First-principles data

We ran HSEsol on AgZn2AlTe4 (space group I-42m) and found that its theoretical band gap is 2.0 eV. When HTeO3 (space group Pna21) is calculated with HSE06, the theoretical band gap is 4.0 eV. When Bi2Ge4O11 (space group P42/m) is calculated with HSE06, the theoretical band gap is 4.6 eV. We ran HSE06 on GaAl3P4 (space group P3m1) and found that its theoretical band gap is 2.4 eV. When TiNbMoN3 (space group R3) is calculated with r2SCAN, the theoretical band gap is 0.0 eV. When Sr2Ru3O8 (space group C2/m) is calculated with r2SCAN, the theoretical band gap is 0.5 eV. In experiments on TaSbO4 (Pna21), the band gap is 3.7 eV (powder, diffuse reflectance). We ran DD-r2SCANH with spin-orbit coupling on TaSbO4 (space group Pna21) and found that its theoretical band gap is 4.7 eV. We ran HSE06 on NaCrTiO4 (space group P21/c) and found that its theoretical band gap is 3.5 eV.